{"compound": "LiMnO2", "space_group": "Pmmn", "method": "LDA+U", "largest spin moment on one atom [μB]": 3.666, "measured": "ordered moment = 3.69 μB (for Mn, 11 K, neutron powder diffraction)"}
{"compound": "Na5CoSO2", "space_group": "#123", "system": "-1% equibiaxial strain in (001)", "method": "revTPSS", "largest spin moment on one atom [μB]": 1.766}
{"compound": "PbCr3Sn4O12", "space_group": "Im-3", "method": "DFT (r2SCAN)", "largest spin moment on one atom [μB]": 3.720}
{"compound": "lead iron tantalate", "space_group": "#123", "system": "+2.4% equibiaxial strain in (001)", "method": "hybrid DFT (HSE06)", "remark": "not the ground state", "largest spin moment on one atom [μB]": 4.018, "measured": "unstrained Pb2FeTaO6 (alloy, R3m): ordered moment = 3.08 μB (for Fe, 10 K, neutron powder diffraction)"}
{"compound": "hexagonal Gd2O3", "space_group": "P-3m1", "system": "-1% biaxial strain in the (0001) plane", "method": "hybrid DFT (HSE06)", "largest spin moment on one atom [μB]": 6.843}
{"compound": "MnVO3", "space_group": "R-3", "method": "DFT (PBE)", "largest spin moment on one atom [μB]": 3.683}
{"compound": "BaBi2V2O9", "space_group": "Cmc21", "method": "PBE+U", "largest spin moment on one atom [μB]": 0.000}
{"compound": "PdFe", "space_group": "#221", "method": "DFT (PBEsol)", "remark": "not the ground state", "largest spin moment on one atom [μB]": 3.037, "measured": "PdFe (P4/mmm): ordered moment = 3.01 μB (powder, for Fe, neutron diffraction at room temperature)"}
{"compound": "Fe2Mn2O7", "space_group": "#43", "method": "PBE+U", "largest spin moment on one atom [μB]": 4.130}
{"compound": "beta-manganese pyrovanadate", "system": "+2% equibiaxial strain in (100)", "method": "B3LYP", "largest spin moment on one atom [μB]": 4.440, "measured": "unstrained Mn2V2O7 (alpha, triclinic, P-1): ordered moment = 5.19 μB (single crystal, for Mn, 4 K, single-crystal neutron diffraction refinement)"}
{"compound": "Ba3SrCrO6", "space_group": "C2/c", "method": "PBE+U", "largest spin moment on one atom [μB]": 2.130}
{"compound": "V4AlTe8", "space_group": "#216", "method": "DFT (PBE)", "largest spin moment on one atom [μB]": 1.743}
{"compound": "Ag2Cu2TeO6", "space_group": "#12", "system": "with the lattice vectors of Na2Cu2TeO6", "method": "PBEsol+U", "largest spin moment on one atom [μB]": 0.686}
{"compound": "europium(II) carbonate", "space_group": "#160", "system": "at 6 GPa", "method": "DFT (PBE)", "largest spin moment on one atom [μB]": 6.645}
{"compound": "Li4CrNi3O8", "space_group": "#166", "method": "DFT (r2SCAN)", "largest spin moment on one atom [μB]": 2.280}
{"compound": "KNaNiF4", "space_group": "#107", "system": "[110] axis strained uniaxially by +1%", "method": "PW91", "largest spin moment on one atom [μB]": 1.689}
{"compound": "K2La2V3O10", "space_group": "#139", "method": "PBE+U", "largest spin moment on one atom [μB]": 1.010}
{"compound": "grattarolaite (Fe3PO7)", "method": "DFT (r2SCAN)", "remark": "not the ground state", "largest spin moment on one atom [μB]": 3.857, "measured": "ordered moment = 4.14 μB (for Fe, at 4.5 K, by neutron diffraction, on a powder)"}
{"compound": "Mg2MnAlO5", "space_group": "#46", "method": "DFT (r2SCAN)", "largest spin moment on one atom [μB]": 3.740}
{"compound": "Hf3Zr6W4Ni", "space_group": "#194", "method": "DFT (PBE)", "largest spin moment on one atom [μB]": 0.000}
{"compound": "Na2H4NiSe2O10", "space_group": "#2", "system": "+2% (100) biaxial strain, out-of-plane dimension fixed", "method": "mBJ", "largest spin moment on one atom [μB]": 1.848}
{"compound": "MnFe2Al", "space_group": "I4/mmm", "system": "-1% biaxial strain in the (100) plane", "method": "WC", "remark": "doubtful", "largest spin moment on one atom [μB]": 2.110}
{"compound": "hexagonal cesium manganese fluoride", "method": "PBE+U", "largest spin moment on one atom [μB]": 4.670, "measured": "CsMnF3 (Pm-3m): ordered moment = 4.77 μB (for Mn, 10 K, neutron powder diffraction)"}
{"compound": "Na2Mn3SbO8", "space_group": "#159", "method": "PBE+U", "largest spin moment on one atom [μB]": 3.900}